First-principles data

Q: What does PBE give for trigonal BaSi$_2$?
A: The density of states within about 0.2 eV of the Fermi level is 0.332 states/eV per atom, the mean Fermi velocity is 5.632 10⁵ m/s, the Drude plasma energy (mean over directions) is 3.642 eV, the Drude plasma energy (in the basal plane) is 3.879 eV, the Drude plasma energy (along c) is 3.115 eV and the resistivity times mean free path, ρλ (mean over directions) is 24.76 10⁻¹⁶ Ω m².

Task: estimate the LDA result for Na$_2$O (space group No. 225) (+2.4% uniaxial deformation along [111]) (remark: without LO-TO splitting).
Answer: top optical phonon 312 cm⁻¹

Q: What does MACE-MPA-0 (machine-learned potential) give for ScInGa$_2$O$_6$ (space group No. 146)?
A: The volume is 11.3 Å³ per atom.

Q: What does GLLB-SC give for Sr$_3$ZrTi$_2$O$_9$ (space group No. 164) (+1.5% (11$\bar{2}$0) biaxial strain)?
A: The calculated smallest direct gap is 4.548 eV.

Q: What does PET-OMat-S (machine-learned potential) give for LaOs$_3$Si$_2$ (space group No. 191) (-1% uniaxial deformation along [11$\bar{2}$0])?
A: The energy relative to the unstrained cell is 0.729 meV/atom and the uniaxial stress, positive in tension is -1.442 GPa.

Q: What does PBE give for emplectite CuBiS$_2$ (+2.4% (001) biaxial strain)?
A: The volume is 22.9 Å³ per atom.
Experiment gives unstrained CuBiS2 (Pnma) a volume of 21.81 Å³/atom (diffraction).

Q: What does PBE+D3(BJ) give for In4As3P (space group P-43m) (+2.4% biaxial strain in the (001) plane)?
A: The volume is 28.6 Å³ per atom.

Q: What does GW (G0W0 from LDA) give for Ga2AlP3 (space group P3m1)?
A: The calculated band gap is 2.26 eV.

Q: What does r2SCAN give for LiF (under 20 GPa)?
A: The melting point is 2326 K.
Experiment gives LiF (Fm-3m) at ambient pressure a melting point of 1121 K (CRC Handbook value).

Task: estimate the PBE result for rock-salt TlI.
Answer: shear modulus (Hill average) 6.01 GPa, Young's modulus (Hill average) 15.75 GPa, elastic constant C11 32.67 GPa, elastic constant C12 4.36 GPa and elastic constant C44 3.10 GPa

Q: What does r²SCAN+rVV10 give for corundum-type In$_2$O$_3$ (remark: doubtful: it includes the strain energy of another functional's geometry)?
A: The energy of formation is -1.91 eV per atom.
In the lab, In2O3 (R-3c) shows a formation enthalpy of -1.9193 eV/atom (α, 298 K).

Q: What does PET-OMat-S (machine-learned potential) give for Li$_2$GeMoO$_6$ (space group No. 148)?
A: The bulk modulus is 149 GPa.